CrAl$_2$C$_2$ [C2] | r2SCAN | max. atomic moment 2.00 μ_B | magnetic polarization J 0.00 T | magnitude of the spin polarization at the Fermi level 0.00 % | energetic preference for ferromagnetism over the lowest-lying alternative ordering -258 meV per magnetic atom
CaCu6O8 [C2/m] | r²SCAN+U+rVV10 | max. atomic moment 0.63 μ_B | magnetic polarization J 0.00 T | energetic preference for ferromagnetism over the lowest-lying alternative ordering -124 meV per magnetic atom
Y-123 (Y-123) | r2SCAN | max. atomic moment 0.40 μ_B | magnetic polarization J 0.00 T | magnitude of the spin polarization at the Fermi level 0.00 % | energetic preference for ferromagnetism over the lowest-lying alternative ordering -26.1 meV per magnetic atom
ThMnRh$_2$ [Fm$\bar{3}$m] | r2SCAN | max. atomic moment 4.28 μ_B | magnetic polarization J 0.72 T | magnitude of the spin polarization at the Fermi level 33 % | energetic preference for ferromagnetism over the lowest-lying alternative ordering 40 meV per magnetic atom
ferrous pseudobrookite (iron dititanate) | r2SCAN | max. atomic moment 3.40 μ_B | magnetic polarization J 0.00 T | energetic preference for ferromagnetism over the lowest-lying alternative ordering -31 meV per magnetic atom
BaNbW$_2$N$_6$ [P6$_3$/mcm] | r2SCAN (remark: the magnetic order is undecided) | max. atomic moment 0.24 μ_B | magnetic polarization J 0.21 T | magnitude of the spin polarization at the Fermi level 16 % | energetic preference for ferromagnetism over the lowest-lying alternative ordering 1 meV per magnetic atom
Sc$_3$Mn$_3$Al$_7$Si$_5$ [P6$_3$/mmc] | r2SCAN | max. atomic moment 0.58 μ_B | magnetic polarization J 0.00 T | magnitude of the spin polarization at the Fermi level 0.00 % | energetic preference for ferromagnetism over the lowest-lying alternative ordering -6 meV per magnetic atom
LaFe$_2$AsN [Cmcm] | r2SCAN | max. atomic moment 2.60 μ_B | magnetic polarization J 0.00 T | magnitude of the spin polarization at the Fermi level 0.00 % | energetic preference for ferromagnetism over the lowest-lying alternative ordering -99 meV per magnetic atom [lab value: ordered moment = 1.7 μB (for Fe, neutron powder diffraction at 300 K)]